Pb3Si3N8 [P-6], +0.8% biaxial strain in the (0001) plane by GGA-PBEsol → average volume per atom 14 Å³ per atom
Ti2MoN3 [Immm] by GGA-PBEsol → average volume per atom 9 Å³ per atom
Cd₃Be₂Se₄Te [Imm2] by GGA-PBEsol → average volume per atom 24 Å³ per atom
Al₄Te₄BrClI₂ [P1] by vdW-DF2 → average volume per atom 39 Å³ per atom
CSe2 [Pa-3] by rev-vdW-DF2 → average volume per atom 17 Å³ per atom
SiGe [P-6m2] by GFN1-xTB (tight binding) → average volume per atom 23 Å³ per atom
YScN₂ [C2/m], uniaxially strained by -1.5% along [010] by MACE-MPA-0 (machine-learned potential) → average volume per atom 13 Å³ per atom
Hf₄Ru₃Zn [P4/mmm], at 2 GPa by r²SCAN → average volume per atom 17 Å³ per atom
NiZnC4N4 [P42/mcm], at 3 GPa by r²SCAN → average volume per atom 16 Å³ per atom
SrCaMg₂Cu₄ [P4/mmm], uniaxially strained by -1% along [100] by PET-OMAD-S (machine-learned potential) → average volume per atom 19 Å³ per atom
Co₂AlSn₂ [P-3m1] by BLYP → average volume per atom 17 Å³ per atom
CsCl-type plutonium monoselenide by r²SCAN → average volume per atom 23 Å³ per atom; vs measured: PuSe (Fm-3m): volume 24.05 Å³/atom (diffraction)
Nb₂PtAg₃ [Pmm2] by GGA-PBEsol → average volume per atom 16 Å³ per atom
Ge₃SnSe₂Te₂ [P4mm], uniaxially strained by +0.8% along [110] by PET-OMat-S (machine-learned potential) → average volume per atom 27 Å³ per atom
Ba₂Pd₃O₅ [Cmmm] by r²SCAN → average volume per atom 16 Å³ per atom
Sc₃GaAl₂N₆ [Cm], uniaxially strained by -1.6% along [001] by SCAN → average volume per atom 12 Å³ per atom